First-principles data

Crystal & Space group & Case & experiment & Functional & Result \\
\hline
tricopper silicide (Cu$_3$Si) & I4/mmm & (100) surface plane, 3.6 Å slab & - & DFT-PBEsol & surface energy 1.6 J/m2 \\
WMo$_3$SeTe$_7$ & Pm & two-dimensional (2D) nanosheet, 2L & - & PBE+D3(BJ) & mean distance to the nearest neighbour 2.703 Å; height between the outermost atoms 23.85 Å; mean spacing of the layers 13.26 Å \\
M'-yttrium tantalate & P2/c & Zr$_\text{Y}$ center, substituted fraction x = 1/4 & - & DFT-PBE & lattice constant a 5.105 Å; lattice constant b 5.486 Å; lattice constant c 5.287 Å; mean distance from the doped site to its 8 nearest neighbours 2.294 Å; change in volume per atom -2.079 % \\
Li$_5$Mg & P-62m & - & - & DFT-PBE & density 0.810 g/cm³; mean distance to the nearest neighbour 3.045 Å; lattice constant a 5.276 Å; lattice constant c 5.017 Å; mean distance from Mg to its 12 nearest neighbours 3.055 Å; mean distance from Li to its 12 nearest neighbours 3.055 Å \\
Cu$_4$Al$_3$ & C2/m & (100) surface plane, 8.4 Å slab & - & PW91 & density of states within about 0.2 eV of the Fermi level 0.308 states/eV per atom \\
β-silicon nitride & - & (0001) surface plane, 5.9 Å slab & bulk Si3N4 (cubic spinel, Fd-3m): band gap 4.8 eV (powder, soft X-ray absorption and emission spectroscopy) & PBE0@PBE & computed band gap 4.4 eV \\
In3Ga2AlN6 & Cm & - & - & DFT (LDA) & formation energy -0.6 eV/atom \\
Ta$_2$NbIr & Fm-3m & neutral V$_\text{Ir}$ center, 32-atom supercell & - & DFT-r2SCAN & density of states within about 0.4 eV of the Fermi level 0.524 states/eV per atom \\